Computed values

| crystal | space group | case | lab value | functional | remark | result |
|---|---|---|---|---|---|---|
| SnGeSe₂ | Pmc2₁ | two-dimensional (2D) nanosheet, 1-layer-thick film | - | rev-vdW-DF2 | doubtful | ionisation energy 4.48 eV |
| SnGe₄Si (11-20) | P3m1 | 4.1 Å thick hydrogen-passivated film | - | PBE | - | γ (relative to bulk and molecular H₂) 0.281 J m-2 |
| ScVSi4 | F222 | (110) surface, 4.2 Å film | - | MACE-MPA-0 (machine-learned potential) | - | γ_surf 1.33 J m-2 |
| zincblende BeSe | F-43m | - | band gap = 4.2 eV | GW (G0W0@PBE) | - | calculated energy gap 3.63 eV |
| Be₂MgZn₂O₅ | Cm | - | - | MACE-MPA-0+D3(BJ) (machine-learned potential) | - | volume 9.7 Å3/atom |
| HfSiO₄ | I-4m2 | neutral oxygen vacancy defect, 24-atom supercell, +1% in-plane biaxial strain, (001)-oriented in the ordered crystal's frame, pure-element reservoirs | - | PBE | - | formation enthalpy 5.91 eV |
| wurtzite ZnO (10-10) | - | 8.5-Å-thick slab | bulk ZnO (wurtzite, P63mc): band gap = 3.4 eV (300 K) | HSE06@PBE | - | calculated energy gap 2.63 eV |
| Si₃Ge₂C₃ (110) | Fmm2 | 11.9-Å-thick slab | - | PET-OMAD-S (machine-learned potential) | - | γ_surf 1.68 J m-2 |
| FeCoSi | P-3m1 | gallium-for-iron substitution (site 2 of 2), 25% Ga-doped, at a (0001) biaxial strain of -1.2% (ordered structure's axes) | - | PBE | - | average distance from the dopant site to its 14 nearest neighbors 2.603 angstrom; change in cell volume per atom 1.162 % |
| RhSi (010) | P2₁/c | 4.6-Å-thick slab | - | PBEsol | - | DOS near EF (about ±0.2 eV) 0.420 states/eV per atom |
| Pb₅SnSe₆ (010) | C2/m | 19.3-Å-thick slab | - | PET-OMAD-S (machine-learned potential) | - | γ_surf 0.42 J m-2 |
| LiMg₂Ag₃ | P-3m1 | - | - | MACE-MPA-0 (machine-learned potential) | - | volume 17.9 Å3/atom |
| ScAlN2 | P-4m2 | - | - | PBE | - | volume 12.6 Å3/atom |
| SnSiO₄ | Cmmm | neutral lithium interstitial defect, 24 atoms per supercell, pure elements as reference | - | MACE-MPA-0 (machine-learned potential) | - | formation enthalpy -0.24 eV |
| Mg₃Sc (111) | Pm-3m | 7.8-Å-thick slab | - | WC | doubtful: it includes the strain energy of another functional's geometry | γ_surf 0.95 J m-2 |
| Ba₄SrCdO₆ | Pmmm | - | - | SevenNet-l3i5 (machine-learned potential) | - | volume 19.8 Å3/atom |
| Ta2W2Ge3Si5 | Pm | Al substituting for Si (site 4 of 5), 10% Al | - | PBEsol | - | DOS near EF (about ±0.4 eV) 0.270 states/eV per atom |
| PbAl2SnO6 | R3 | P substituting for O (site 1 of 2), 16.7% P | - | rSCAN | - | calculated widest band gap in the vicinity of the Fermi level 0.867 eV; calculated electronic gap between occupied and empty levels 0.000 eV |
| rocksalt ScS (001) | Fm-3m | 7.7-Å-thick slab | - | PBEsol | - | mean nearest-neighbour distance 2.491 angstrom; film thickness measured between the outermost atomic centers 5.482 angstrom; minimum distance between any two atoms 2.393 angstrom |
| Au | Fm-3m | (111) surface, 21.2 Å film | - | PBEsol | - | mean nearest-neighbour distance 2.877 angstrom; film thickness measured between the outermost atomic centers 18.84 angstrom; minimum distance between any two atoms 2.874 angstrom |
| orthorhombic Ca₃NAs | - | - | volume = 21.45 Å³/atom (diffraction) | SevenNet-0 (machine-learned potential) | - | volume 21.8 Å3/atom |
| TiO₂ (001) | Pnma | 4.5-Å-thick slab | TiO2 (rutile, P42/mnm): mean surface energy = 2.2 J/m² (anhydrous surface) | PBE | doubtful: it includes the strain energy of another functional's geometry | γ_surf 0.65 J m-2 |
| Al₃GaP₄ (010) | Cm | 3.9-Å-thick slab | - | PBEsol | - | γ_surf 0.76 J m-2 |
| HfZrN₂ | P-6m2 | - | - | PBE | - | C33 528.3 GPa; C44 113.5 GPa |
| NaYS₂ (11-20) | R-3m | 6.0-Å-thick slab | - | PBE | - | γ_surf 0.91 J m-2 |
| WMoS₄ | Pm | - | - | PBE+D3(BJ) | - | E_f -0.99 eV per atom |
| Ga (0001) | R-3m | 18.4-Å-thick slab | bulk Ga (phase not stated): band gap = 0 eV (a metal, no gap) | PBEsol | - | calculated energy gap 0.00 eV |
| InB₂P₃ (100) | Imm2 | 6.8-Å-thick slab | - | PBEsol+D3(BJ) | - | conduction band minimum below the vacuum level 4.68 eV |
| IrRh₅ (100) | C2/m | 13.3-Å-thick slab | - | PBE | - | DOS near EF (about ±0.2 eV) 1.428 states/eV per atom |
| BAlSb₂ (11-20) | R3m | 4.0-Å-thick slab | - | LDA | - | γ_surf 0.57 J m-2 |
| C15 ZrFe2 | Fd-3m | - | ordered moment = 1.56 μB (MgCu2 type, for Fe) | BLYP | - | DOS near EF (about ±0.4 eV) 0.905 states/eV per atom; near-EF spin polarization -14.52 %; largest on-site spin moment 1.723 Bohr magnetons |
| Pb₂SSe | P4/mmm | - | - | PW91 | doubtful: it includes the strain energy of another functional's geometry | E_f -0.55 eV per atom |